First-principles data

Measurements on CuWO4 (P-1) find a formation enthalpy of -1105 kJ/mol (298 K). According to r2SCAN, triclinic CuWO4 [P-1] has a formation energy of -1.80 eV per atom.
At the PBE level, Nb2CN [Cmmm] (Cmmm ordering) (remark: doubtful: it includes the strain energy of another functional's geometry) shows a formation energy of -0.82 eV per atom.
At the PBEsol level, zinc-blende InAs [F-43m] (+2% uniaxial strain along [111]) shows an energy relative to the unstrained cell of 2.833 meV/atom and a uniaxial stress, positive in tension of 1.743 GPa.
According to r2SCAN, MgPd2Sr2 [C2/c] has a density of states within about 0.2 eV of the Fermi level of 0.417 states/eV per atom.
According to SevenNet-l3i5 (machine-learned potential), WC-type niobium mononitride [P-6m2] ((11-20) plane strained biaxially by +0.75%) has a lowest optical phonon at the zone centre (negative if imaginary) of 427.2 cm⁻¹.
According to optB88-vdW, Hf2S3Te [P3m1] (remark: doubtful: it includes the strain energy of another functional's geometry) has a formation energy of -1.38 eV per atom.
According to LDA, a sheet of SbI3 has a calculated smallest direct gap of 2.298 eV.
According to PBEsol, GaAl3As4 [P-43m] ((111) plane strained biaxially by -1.5%) has a lattice constant a of 5.636 Å, a density of 4.179 g/cm³, a mean distance to the nearest neighbour of 2.436 Å, a shortest distance from Ga to its first shell of neighbours of 2.437 Å, a longest distance from Ga to its first shell of neighbours of 2.456 Å and a strain normal to the (111) plane of 0.806 %.
According to revPBE, Ni2Pd3VSiGe2 [Pm] ((001)-plane biaxial strain: +2.4%, cell clamped out of plane) has a net magnetic moment of 0.22 μB per atom.
Experiment gives CsSnCl1.5Br1.5 (alloy, Pm-3m) a band gap of 2.26 eV (diffuse reflectance). At the HSE06@PBE level, Sn2Cs2Cl3Br3 [Pmm2] shows a calculated smallest direct gap of 1.339 eV.
According to PBE, Ag3Cu2Au3 [P-4m2] ((001) plane strained biaxially by -3%) has a volume of 16.2 Å³ per atom.
At the PBE+SOC level, AlMoN2 [P-3m1] shows a calculated band gap of 0.00 eV.
According to MACE-MPA-0 (machine-learned potential), AgW3 [P2/m] has a volume of 16.1 Å³ per atom.
According to LDA, AlInO3 [Cm] ((001)-plane biaxial strain: -3%, cell clamped out of plane) has a calculated smallest direct gap of 2.126 eV.
At the PBE+D3(BJ) level, RuWO4 [P-6m2] shows a formation energy of -1.12 eV per atom.
At the PBE level, AlB2-type vanadium diboride [P6/mmm] ((0001) plane strained biaxially by -2%) shows a lowest optical phonon at the zone centre (negative if imaginary) of 483.9 cm⁻¹.